## tetragonal gallium nitride (space group P4₂/mnm)
DFT (r2SCAN) results
volume per atom: 12 Å^3/atom
lab value: GaN (P63mc): volume 11.52 Å³/atom (diffraction)

## trigonal KGaZrBr₆ (space group P3̄1c)
r²SCAN+rVV10 results
NN Zr–Br separation: 2.64 Å
NN Ga–Br separation: 3.02 Å
NN K–Br separation: 3.22 Å

## PtN2Se2 (space group C2/m)
r²SCAN+SOC results
magnitude of the valence-band spin splitting: 0.00 meV
VB spin-splitting coefficient α: 0.00 eV Å
conduction-band spin splitting: 0.00 meV
spin-splitting coefficient αCB: 0.00 eV Å

## tetragonal Sm₂ReO₅ (space group P4/n)
DFT (r2SCAN) results
effective mass of electrons in the (001) plane: 0.90 m₀
me* along c: 2.0 m₀

## Sr2Pd4Sn3Ge (space group P-4m2)
DFT (r2SCAN) results
calculated energy gap: 0.0 eV

## Y2Au2GeSi (space group P3m1)
DFT (r2SCAN) results
modulus of rigidity: 45.9 GPa
Young's modulus (Y): 119 GPa
Poisson's ratio ν: 0.30
crystal density: 8.97 g/cm3
bulk modulus: 86.2 GPa
universal anisotropy: 1.4

## monoclinic Hf₂AuGa₃ (space group Cm)
DFT (r2SCAN) results
interband ε2 at 3 eV: 16
interband ε2 at 5 eV: 14

## monoclinic Y₂Pt₂In₃ (space group C2/m)
DFT (r2SCAN) results
CIELAB lightness: 78
CIE 1976 a* coordinate: 0.00
b* value: 6
CIELAB chroma: 6

## monoclinic Ca₂NiN₂ (space group C2/m)
DFT (r2SCAN) results
number of 3d electrons per nickel atom in filled states: 8.5
centroid of the occupied Ni 3d PDOS (EF = 0): -2.68 eV
number of 2p electrons per nitrogen atom in filled states: 4.6
centroid of the occupied N 2p PDOS (EF = 0): -3.20 eV

## monoclinic KMgInAs₂ (space group C2/m)
r²SCAN+rVV10 results
effective electron mass in the b direction: 0.096 m₀
electron effective mass along an axis tilted 6 degrees from [101]: 0.21 m₀
electron effective mass along an axis tilted 15 degrees from [101̄]: 0.28 m₀

## rhombohedral Ag₃AsSe₃ (space group R3c)
DFT (r2SCAN) results
average Bader volume per Ag atom: 21.9 Å^3
average Bader volume per As atom: 22.8 Å^3
average Bader volume per Se atom: 26.4 Å^3

## KLi3PbO4 (space group P-1)
r²SCAN+SOC results
magnitude of the valence-band spin splitting: 0.00 meV
VB spin-splitting coefficient α: 0.00 eV Å
conduction-band spin splitting: 0.00 meV
spin-splitting coefficient αCB: 0.00 eV Å

## InGa4Bi (space group P6/mmm)
DFT (r2SCAN) results
resistivity × MFP, worst axis: 14.2 ×10⁻¹⁶ Ω m²

## CuC5NH3I4 (space group P-1)
r²SCAN+rVV10 results
calculated minimum vertical band gap in the presence of SOC: 1.26 eV

## tetragonal Y₅Rh₄Pt (space group P4/mmm)
DFT (r2SCAN) results
resistivity × MFP, worst axis: 18.3 ×10⁻¹⁶ Ω m²

## monoclinic C₄H₁₀Cu₂I₂N₂ (space group C2/c)
r²SCAN+rVV10 results
calculated minimum vertical band gap in the presence of SOC: 2.52 eV

## monoclinic Cr₃Ir₇ (space group C2/m)
DFT (r2SCAN) results
absolute local spin moment on Cr including SOC: 2.52 Bohr magnetons

## orthorhombic Zr₄C₂As (space group Cmcm)
DFT (r2SCAN) results
C44: 96.6 GPa
C55: 118 GPa
C66: 143 GPa

## monoclinic NaAg₂SeCl₈ (space group P2/m)
r²SCAN+rVV10 results
effective electron mass in the b direction: 2.8 m₀
electron effective mass along an axis tilted 10 degrees from [101]: 15 m₀

## tetragonal hafnium silicon telluride (space group P4/nmm)
r²SCAN+rVV10 results
density of states at the Fermi energy including spin-orbit interaction: 0.21 per eV per atom

## Ba5PdAg2O (space group Cmc21)
DFT (r2SCAN) results
oxygen electric field gradient (Vzz): -1.05 ×10²¹ V/m²
(Vxx − Vyy)/Vzz at the O site: 0.02
magnitude of the O quadrupole coupling constant: 0.649 MHz
highest O NQR frequency: 0.195 MHz

## cubic Dy₃Ni₆Si₂ (space group Im3̄m)
DFT (r2SCAN) results
number of 5d electrons per dysprosium atom in filled states: 2.3
centroid of the occupied Dy 5d PDOS (EF = 0): -2.62 eV
number of 3d electrons per nickel atom in filled states: 8.9
centroid of the occupied Ni 3d PDOS (EF = 0): -2.18 eV
number of 3p electrons per silicon atom in filled states: 3.1
centroid of the occupied Si 3p PDOS (EF = 0): -3.81 eV

## SrRhPtSn2 (space group P4/nmm)
DFT (r2SCAN) results
calculated energy gap: 0.0 eV

## LaAg3Al2 (space group P6/mmm)
DFT (r2SCAN) results
partial DOS of La 5d states at EF per eV and La atom: 1.17
partial DOS of La 4f states at EF per eV and La atom: 0.078
partial DOS of Ag 4d states at EF per eV and Ag atom: 0.064
partial DOS of Al 3p states at EF per eV and Al atom: 0.52